DFT results

| formula | space group | functional | volume [Å³/atom] | lab value |
|---|---|---|---|---|
| antifluorite potassium oxide | Fm-3m | r2SCAN meta-GGA | 21.5 | volume 22.22 Å³/atom (diffraction) |